Calculations on Ba2 F1 N2 (C2/c) with DFT-PBEsol yield a volume of 19.3 Å^3/atom.

Calculations on Heusler ScPd2In (Fm-3m) with DFT (r2SCAN) yield a volume of 17.4 Å^3/atom.

Calculations on Al2 Ga3 P2 Sb3 (Cm) with PET-OMat-S (machine-learned potential) yield a volume of 25.9 Å^3/atom.

Calculations on Ba3 Cu2 Pd2 (C2/m) with DFT (r2SCAN) yield a volume of 28.3 Å^3/atom.

Calculations on CuS2 (R-3m) with DFT (r2SCAN) yield a volume of 17.2 Å^3/atom. In experiments on CuS2 (P21), the volume is 15.46 Å³/atom (293 K, diffraction).

Calculations on Al1 Ga3 S1 Te3 (Cm) with HSE06+D3 yield a volume of 28.4 Å^3/atom.

Calculations on Cu1 Se3 Sr1 Y1 (P21/m) with hybrid DFT (HSE06) yield a volume of 25.5 Å^3/atom.

With vdW-DF3-opt2, we obtain for Bi1 Ni1 Zr1 (F-43m) a volume of 20.2 Å^3/atom.

Calculations on Cu1 Hf4 Zn1 (P4/mcc) with PET-OMat-S (machine-learned potential) yield a volume of 19.0 Å^3/atom.

With hybrid DFT (HSE06), we obtain for Ag2 Cs3 I1 (C2/c) a volume of 60.1 Å^3/atom.

With DFT (r2SCAN), we obtain for As1 Sc3 Te3 (P21/m) a volume of 27.1 Å^3/atom.

Calculations on H1 K1 O1 (P21/c) with DFT (r2SCAN) yield a volume of 13.6 Å^3/atom. When it is measured, the volume is 14.04 Å³/atom (diffraction).

Calculations on La2Ir3Ni (R-3m) with N12 yield a volume of 18.0 Å^3/atom.

Calculations on Pd3Pt3CoAl2 (Cm) with PET-OMat-S (machine-learned potential) yield a volume of 14.5 Å^3/atom.

Calculations on Al1 Cr5 (P4/mmm) with DFT-PBEsol (remark: doubtful) yield a volume of 11.9 Å^3/atom.

With DFT-PBEsol, we obtain for Ca2 Ni1 (P-1) a volume of 27.7 Å^3/atom.